First-principles data

Calculations on the (11-20) surface of MgBeZn2Te4 (P3m1) (4.2 Å film) with HISS yield a calculated Eg (direct) of 4.084 eV.

With DFT (PBEsol), we obtain for CaSnS2 (P4/nmm, no. 129) a calculated Eg (direct) of 0.474 eV.

Calculations on a (100) slab of CdZn2Te3 (Cmc21, no. 36) (6.6 Å film) with HSE06 hybrid DFT yield a calculated Eg (direct) of 3.012 eV.

With DFT-LDA, we obtain for a (100) slab of Zn3S2Te (Imm2, no. 44) (9.9 Å film) a calculated Eg (direct) of 1.895 eV.

Calculations on a (001) slab of ScSbO4 (P21/c, no. 14) (13.2 Å film) with HISS yield a calculated Eg (direct) of 4.787 eV.

With HISS, we obtain for a two-dimensional (2D) nanosheet of GeI2 (germanium diiodide) (R-3m, no. 166) (2 layers) a calculated Eg (direct) of 3.189 eV and a mh* (harmonic average over directions) of 0.983 m₀. In the lab, bulk GeI2 (P-3m1) shows a band gap of 2.59 eV (optical measurement).

Calculations on a (100) slab of Ga3NPAs (Imm2, no. 44) (3.7 Å film) with HSE06 hybrid DFT yield a calculated Eg (direct) of 1.367 eV.

With HSE06 hybrid DFT, we obtain for a (11-20) slab of ordered Sr0.5Ca0.5ZnSi (P-3m1, no. 164) (8.4 Å film) a calculated Eg (direct) of 0.944 eV.

With WC, we obtain for a (100) slab of Rb3AuI2 (I4/mmm, no. 139) (7.6 Å film) a calculated Eg (direct) of 2.633 eV.

Calculations on a (11-20) slab of CaHgI2 (R-3m, no. 166) (19.7 Å film) with HSE06 hybrid DFT yield a calculated Eg (direct) of 3.889 eV.

With DFT (PBEsol), we obtain for the (11-20) surface of RaSnF6 (R-3) (11.3 Å film) a calculated Eg (direct) of 5.123 eV.

With HISS, we obtain for the (11-20) surface of RbLi2YCl6 (R-3) (6.5 Å film) a calculated Eg (direct) of 6.814 eV.

With HSEsol, we obtain for KTlCdSnTe4 (I222) a calculated Eg (direct) of 1.850 eV.

Calculations on Sn2ZnO3 (Pmn21) with HSE06+D3(BJ) yield a calculated Eg (direct) of 1.863 eV and a mh* (harmonic average over directions) of 0.470 m₀.

Calculations on a (100) slab of NaCa3Bi2H (Immm, no. 71) (4.6 Å film) with HISS+SOC yield a calculated Eg (direct) of 1.242 eV.

Calculations on the (001) surface of Sn2GeSi (P21/m) (20.9 Å film, hydrogen-capped) with optB86b-vdW yield a calculated Eg (direct) of 0.195 eV.